K-Pt-Tl compound K₃Pt₂Tl₃ (space group #189) | r2SCAN+rVV10 | volume per atom 30.8 A^3/atom
nickel orthotellurate (space group #146) | r2SCAN+U | formation energy -1.26 eV atom⁻¹ [expt.: formation enthalpy = -1265 kJ/mol (powder, 298 K, transpiration vapour pressure)]
LiBiC₂O₆ (space group #26) | r2SCAN | ε_elec from r2SCAN 3.26
CsAuTe (cesium gold telluride) (space group #51), temperature: 600, doping: 20 | r2SCAN's bands with HSE06's correction to the gap (with spin-orbit coupling) | calculated signed energy gap Eg including SOC (negative for overlapping bands) 1.65 eV
Sb₂SeS₂ (space group #160) | HSE06 | calculated band gap 0.66 eV [expt.: Sb2SeS2 (alloy, Pnma): band gap = 1.42 eV (film, optical transmission)]
HgBi₂Se₂Cl₄ (space group #12) | PBEsol | ion-clamped dielectric constant 7.21 | frequency of the softest optical mode at the Brillouin-zone center 30 cm-1 | maximum phonon frequency ω_max at Γ (with NAC) 249 cm-1 | average frequency of the IR-active modes 53 cm-1
Ba₁₅SrTi₁₆O₄₈ (barium strontium titanium oxide) (space group #160) | r2SCAN+rVV10 | volume per atom 12.8 A^3/atom
Hf4CN3 (space group Pm-3m) | r2SCAN | formation energy -1.73 eV atom⁻¹
BiSbIBr (space group #12) | HSE06 | calculated Eg^dir 1.15 eV
h-BN-type zinc oxide (space group #194) | r2SCAN | magnetic moment 0.00 Bohr magnetons per atom [expt.: ZnO (P63mc): saturation moment per atom = 0.0045 μB (298 K, defect-induced magnetism, 480 nm thick film, maximum versus thickness; bulk is diamagnetic, SQUID magnetometry)]
calcite lutetium borate | r2SCAN | ion-clamped dielectric constant 3.26 | frequency of the softest optical mode at the Brillouin-zone center 104 cm-1 | maximum phonon frequency ω_max at Γ (with NAC) 1377 cm-1 | average frequency of the IR-active modes 170 cm-1
Al₂GaAsSe₃ (space group #25) | HSE06 | calculated Eg^dir 2.19 eV
CdBiAsBr₂ (space group #156) | rev-vdW-DF2 | magnetic moment 0.00 Bohr magnetons per atom
KNiPo2 (space group R-3m) | r2SCAN | magnetic moment 0.00 Bohr magnetons per atom
BaMg₂Sb₂ (barium magnesium antimonide) (space group #164) | a learned potential, quasi-harmonic to first order, on a structure that the potential relaxed and DFT didn't | coefficient of linear thermal expansion parallel to c at 300 K (machine learning force field) 13.5 ppm/°C
Cd₅In₂Te₈ (cadmium indium telluride) (space group #119) | r2SCAN+rVV10 | conduction-band effective mass 0.15 m_e
mercury indium sulfide (space group #82) | HSE06 | magnetic moment 0.00 Bohr magnetons per atom
Rh4Ir3P4 (space group P-6m2) | r2SCAN | crystallographic density Dx 12.30 g/cm³ | energy relative to the most stable decomposition products 238 meV per atom | cohesive energy per atom 5.63 eV atom⁻¹ | DOS at EF 0.63 per eV per atom
Al₂AgAsSe₂ (space group #119), temperature: 300, carriers: holes, doping: 19 | r2SCAN | second-best-axis μp at 300 K computed with AMSET 35 cm² V⁻¹ s⁻¹ | relative contribution of polar optical phonons to hole scattering in the pure crystal at 300 K 92 % | polar optical phonon scattering rate of holes in the pure crystal at 300 K 48.1 per ps | AMSET carrier mobility at a p-type doping level of 10¹⁹ cm⁻³ and T = 300 K 24 cm² V⁻¹ s⁻¹ | AMSET-predicted p-type electrical conductivity at a carrier density of 10¹⁹ cm⁻³ and T = 300 K 39 S/cm | p-type zT_max at 300 K for an assumed κ_lat 0.31
K5Te3 (space group I4/m) | r2SCAN+rVV10 | formation energy -1.18 eV atom⁻¹
Na3NdBi2 (space group P-3m1) | r2SCAN+rVV10 | formation energy -0.69 eV atom⁻¹
Rb-Ag-Sn-Bi compound Rb₄AgSnBi₂ (space group #28) | r2SCAN+rVV10 | formation energy -0.37 eV atom⁻¹
TlCoTe₂ (thallium cobalt telluride) (space group #164) | phonons alone in r2SCAN, at 300 K | electronic mean free path ℓ at T = 300 K calculated with r²SCAN 8.2 nm
La2AcTl (space group P4/mmm) | r2SCAN+rVV10 | magnetic moment 0.00 Bohr magnetons per atom